Computed values

[GGA-PBEsol] LiBa3Mg [Cmcm]: compression modulus = 12 GPa
[r²SCAN] N8Sc5Zr3 [No. 166], rich: N: γ (most stable face and termination, N-rich limit) = 1.49 J/m², N-rich-limit work function ϕ of the energetically favoured termination of the easiest-to-form face = 1.96 eV
[r²SCAN] AlHf3N [No. 63], (001) surface: surface energy = 2.11 J/m²
[a Pourbaix diagram (r²SCAN, with tabulated energies of ions and oxides)] BTaW [No. 63], pH: 7: aqueous decomposition free energy ΔG_pbx at 0 V and pH 7 = 1.95 eV atom⁻¹, dissolved plus gaseous atom fraction on an O- and H-free basis (pH = 7, E = 0 V) = 64 %, Pilling–Bedworth ratio for the O-containing solids formed at pH 7 and 0 V = 1.4
[r²SCAN+rVV10] BrSc [No. 166] (remark: the magnetic order is undecided): magnitude of the spin polarization at the Fermi level = 72 %, energy of the lowest non-ferromagnetic order relative to the ferromagnetic state = 0.0 meV per magnetic atom
[r²SCAN] EuH [No. 225], (100) surface: work function = 2.98 eV
[RPBE] Ge3Ta5 [No. 140], (213) surface: DFT-RPBE adsorption energy E_ad of molecularly adsorbed CO2 = -2.30 eV
[r²SCAN+rVV10] In3PTe2Se [Pmn21]: formation energy per atom = -0.44 eV atom⁻¹